Calculated properties

Compound  observed  Theory  Unit-cell edge length a [angstrom]  c [angstrom]  Density ρ [g/cc]  ⟨d_NN⟩ [angstrom]  Minimum distance from O to its nearest neighbors [angstrom]  Longest O bond length in the first coordination shell [angstrom]
A-La2O3  a = 3.937, c = 6.132 Å (P-3m1 lanthanum oxide, powder XRD), density = 6.51 g/cm³ (theoretical full density)  DFT (PBEsol)  3.910  6.045  6.760  2.421  2.351  2.701